First-principles data

Task: estimate the revTPSS result for cubic perovskite KNbO3.
Answer: unit-cell parameter a 4.011 angstrom
In experiments on it, a = 4.02 Å (E2_1 (perovskite type)).

Q: What does vdW-DF3-opt2 give for Zn2MoO4(SeO3) in P21?
A: The V/N is 13.9 Å3/atom.
When Zn2MoO4(SeO3) (P21) is measured, the volume is 13.87 Å³/atom (293 K, diffraction).

Task: estimate the LAK result for B33 HfPt in Cmcm.
Answer: unit-cell parameter a 3.401 angstrom, lattice parameter b 10.406 angstrom and c-axis lattice parameter 4.326 angstrom

Q: What does r2SCAN0 give for cervantite (SbO2)?
A: The calculated E_gap is 4.55 eV.
In the lab, it shows a band gap of 3.26 eV (powder, UV-vis absorption at room temperature).

Task: estimate the HSEsol result for ZrSe3 in P21/m.
Answer: calculated direct gap Eg^dir 1.24 eV

Task: estimate the revPBE result for spinel LiTi2O4 in Fd-3m (remark: without LO-TO splitting).
Answer: top zone-centre optical mode 608 cm⁻¹
Experimentally, LiTi2O4 (Fd-3m) has a highest zone-centre phonon of 625.4 cm⁻¹ (film, 294 K, polarised Raman scattering).

Task: estimate the AM05 result for InI in Cmcm.
Answer: unit-cell parameter a 4.789 angstrom, lattice parameter b 12.615 angstrom and c-axis lattice parameter 4.773 angstrom
Experimentally, it has a = 4.75, b = 12.76, c = 4.91 Å (diffraction, on the paper's own axes).

Q: What does HSE06+D3 give for sulvanite Cu3VS4 in P-43m?
A: The unit-cell parameter a is 5.315 angstrom.
In the lab, it shows a = 5.37 Å (cubic, P-43m cell).

Q: What does SCAN give for OsAl2 in I4/mmm?
A: The unit-cell parameter a is 3.136 angstrom and the c-axis lattice parameter is 8.306 angstrom.
Experiment gives it a = 3.162, c = 8.302 Å.

Task: estimate the HSE result for Li2Mo2O5(SeO3)2 in Pmn21 (on the r2SCAN structure).
Answer: calculated direct gap Eg^dir 3.74 eV

Q: What does HSE give for argyrodite-type Ag7AsS6?
A: The V/N is 21.3 Å3/atom.
Measurements on it find a volume of 20.52 Å³/atom (diffraction).

Task: estimate the PBE+D3 result for fluorite-type AuGa2.
Answer: stiffness matrix element C33 94.3 GPa, stiffness matrix element C44 23.2 GPa and stiffness matrix element C66 23.2 GPa

Q: What does r2SCANh give for rhombohedral Bi2Te3?
A: The θD is 131 K.
Experiment gives it a Debye temperature of 165 K (from elastic constants, ultrasound).

Q: What does PBEsol, at 300 K with vibrations, on the crystal relaxed again in that give for zircon-type YCrO4?
A: The V/N is 13.1 Å3/atom.
Experimentally, it has a volume of 13.17 Å³/atom (diffraction).

Q: What does r2SCANh give for calcite-type CdCO3?
A: The V/N is 11.4 Å3/atom.
Experimentally, it has a volume of 11.39 Å³/atom (diffraction).

Task: estimate the vdW-DF2 result for LaRu4P12 in Im-3.
Answer: magnetic moment 0.00 μ_B/atom